| Compound | Symmetry | Case | observed | Theory | Result |
|---|---|---|---|---|---|
| lithium tantalate | P4/mbm | - | LiTaO3 (R3c): band gap = 4.8 eV (powder, UV-vis diffuse reflectance) | HSE06@PBE | computed energy band gap 4.22 eV |
| niobium platinum silicide NbPtSi$_2$ | P4/mmm | - | - | r2SCAN+rVV10 | electronic density of states near the Fermi level (within about 0.4 eV) 0.516 states/eV per atom |
| lanthanum ruthenium silicide LaRu$_3$Si$_2$ | P6/mmm | +2% biaxial strain in the (10-10) plane | unstrained LaRu3Si2 (P63/m): volume = 16.55 Å³/atom (diffraction) | PET-OMat-S (machine-learned potential) | cell volume per atom 17.3 Å³ per atom |
| Li-Be-Bi compound LiBeBi | P6$_3$/mmc | - | - | PET-MAD-S 1.6 (machine-learned potential) | cell volume per atom 20.9 Å³ per atom |